r²SCAN gives cubic lithium copper germanide (LiCu2Ge) (Fm-3m, #225) a volume of 12.5 Å³ per atom. In experiments on it, the volume is 12.78 Å³/atom (diffraction).
PBEsol gives tetragonal NbRuRhGa intermetallic (P4mm, #99) a volume of 14.4 Å³ per atom.
LDA predicts that B1 zinc oxide has a volume of 9.3 Å³ per atom. Measurements on ZnO (P63mc) find a volume of 11.90 Å³/atom (293 K, diffraction).
PET-OMAD-S (machine-learned potential) predicts that rhombohedral yttrium scandium indium nitride (Y2ScInN4) (R-3m, #166) has a volume of 13.0 Å³ per atom.
PET-OMat-S (machine-learned potential) gives cubic cesium cadmium chloride (at 1.5 gigapascals) a volume of 29.0 Å³ per atom. As measured, CsCdCl3 (Pm-3m) at ambient pressure has a volume of 28.12 Å³/atom (diffraction).
rigid-ion Morse (force field) predicts that tetragonal ordered Sn0.5Ge0.5O2 (I-4m2, #119) (-4.5% biaxial strain parallel to (100)) has a volume of 11.0 Å³ per atom.
PET-OMat-S (machine-learned potential) gives tetragonal C4 Si3 Ti1 (P-4m2, #115) a volume of 11.2 Å³ per atom.
r²SCAN predicts that NbVC (P3m1) has a volume of 12.5 Å³ per atom.